Ta2NbN3 [Imm2], -2.25% uniaxial strain along [010] by DFT (PBEsol) → V/N 10.5 Å3/atom
TbAs [Fm-3m], -0.5% uniaxial strain along [110] by r2SCAN meta-GGA (remark: doubtful: the cell isn't fully relaxed) → computed bandgap 0.00 eV
YLiOSe [P3m1] by MACE-MPA-0 (machine-learned potential) (remark: without LO-TO splitting) → top zone-centre optical mode 475 cm-1
FeNiNaAs2 [I-4m2, #119] by LAK → D(E) averaged from about 0.2 eV below to about 0.2 eV above E_F 0.380 states/eV per atom
VZrN2 [Pmmm, #47], +2.25% shear strain between [001] and [010] by DFT (PBE) → total magnetic moment per atom 0.00 μB/atom
Ni2GeSi [Pmc21, #26], -2.4% biaxial strain in the (001) plane by DFT (PBEsol) → unit cell dimension a 3.345 angstrom, cell parameter along the b axis 5.493 angstrom, c 5.340 angstrom, calculated density 7.380 g/cm3, ⟨d_NN⟩ 2.292 angstrom, min. Ni–1NN distance 2.268 angstrom
Zr2NCl [P-6m2], +1.2% biaxial strain in the (0001) plane by DFT (PBE) → strain along the (0001) plane normal -0.500 %
calcite-type VBO3, spins alternating (0001) planes by r2SCAN meta-GGA → computed bandgap 1.05 eV
HfZrNb2Si4 [Pmmm] by optB86b-vdW → computed bandgap 0.00 eV
GaIn3P4 [P-43m, #215] by PBE+D3 (remark: without LO-TO splitting) → top zone-centre optical mode 328 cm-1
AgLi [P3m1, #156], +3% uniaxial strain along [11-20] by WC → D(E) averaged from about 0.2 eV below to about 0.2 eV above E_F 0.327 states/eV per atom, mean Fermi velocity ⟨v_F⟩ 9.650 10⁵ m/s, applied uniaxial stress (σ > 0 for tension) 0.410 GPa
Au3Cu5In8 [P-3m1] by SevenNet-0 (machine-learned potential) (remark: without LO-TO splitting) → top zone-centre optical mode 214 cm-1
BiSb [R3m] by PBE+D3(BJ) → ΔE_f -0.01 eV per atom
K3SI [R3, #146] by GW (G₀W₀@PBE) → computed bandgap 3.47 eV
FeZr6Te2 [P-62m, #189], +3% uniaxial strain along [1-100] by DFT (PBEsol) (remark: doubtful) → applied uniaxial stress (σ > 0 for tension) 4.370 GPa
Ti3SrO6 [P4/mmm, #123] by DFT (PBEsol) → unit cell dimension a 3.847 angstrom, c 7.664 angstrom, calculated density 4.792 g/cm3, ⟨d_NN⟩ 2.062 angstrom
TiSiO4 [Pmn21, #31] by HSE06 hybrid DFT → computed min. direct gap 3.174 eV
RuSrO3 [I4/mcm, #140] by LAK → D(E) averaged from about 0.2 eV below to about 0.2 eV above E_F 0.239 states/eV per atom, electron spin polarization in an energy window around E_F -89.54 %, max. atomic spin moment m_s 1.447 Bohr magnetons [expt.: RuSrO3 (perovskite, Pnma): ordered moment 1.4 μB (for Ru, neutron diffraction)]
Mo2WNbS8 [Pmm2, #25] by GFN1-xTB (tight binding) → lowest zone-center optical phonon frequency (negative if imaginary) 19.11 cm-1
Hg5CdTe6 [P31m, #157] by Stillinger-Weber (force field) → bulk modulus K 42 GPa
RhAuRuAl [Pmmm], at 9 GPa by DFT (PBEsol) → V/N 13.8 Å3/atom
PbLaLiP2 [Pmmm, #47] by DFT (PBEsol) → calculated density 6.483 g/cm3, ⟨d_NN⟩ 2.675 angstrom, unit cell dimension a 4.029 angstrom, cell parameter along the b axis 4.127 angstrom, c 6.393 angstrom, mean distance between the lead site and the 8 closest atoms 2.903 angstrom
Na2Al2SiPb [P4mm, #99] by revTPSS (remark: doubtful) → D(E) averaged from about 0.2 eV below to about 0.2 eV above E_F 0.193 states/eV per atom
Ga2AsP [Cm, #8], +2% uniaxial strain along [001], other dimensions held by AM05 → computed bandgap 0.96 eV [expt.: unstrained Ga2AsP (alloy, F-43m): band gap 2.0 eV (300 K)]
SnPbS2 [P4/mmm, #123] by DFT-LDA (remark: doubtful) → isotropic shear modulus μ (Hill approximation) 37.23 GPa, Young's modulus (Voigt–Reuss–Hill average) 93.75 GPa, elastic stiffness coefficient c11 112.1 GPa, elastic stiffness coefficient c12 66.52 GPa, elastic stiffness coefficient c13 15.36 GPa, elastic stiffness coefficient c33 164.9 GPa
AgCuCl2 [P-4m2] by PBE+D3(BJ) → computed bandgap 0.50 eV
Hf3VC4 [Pm-3m] by r2SCAN meta-GGA → bulk modulus K 259 GPa
InCu2AlO4 [P-3m1, #164] by DFT (PBE) → m_e* 0.52 m_0
Ni5Fe2 [C2/m, #12], +4.5% biaxial strain in the (001) plane by revPBE → total magnetic moment per atom 1.22 μB/atom
Al2PdLi [Fm-3m, #225] by DFT (PBE) → D(E) averaged from about 0.2 eV below to about 0.2 eV above E_F 0.224 states/eV per atom, mean Fermi velocity ⟨v_F⟩ 10.86 10⁵ m/s
Al2YN3 [Immm, #71], on the lattice of YSc2N3 by PET-OMAD-S (machine-learned potential) → lowest zone-center optical phonon frequency (negative if imaginary) -306.2 cm-1
beta-cristobalite SiO2 [Fd-3m, #227], -1% biaxial strain in the (110) plane by non-SCC DFTB (tight binding) → V/N 16.0 Å3/atom [expt.: unstrained SiO2 (Fd-3m): volume 15.04 Å³/atom (diffraction)]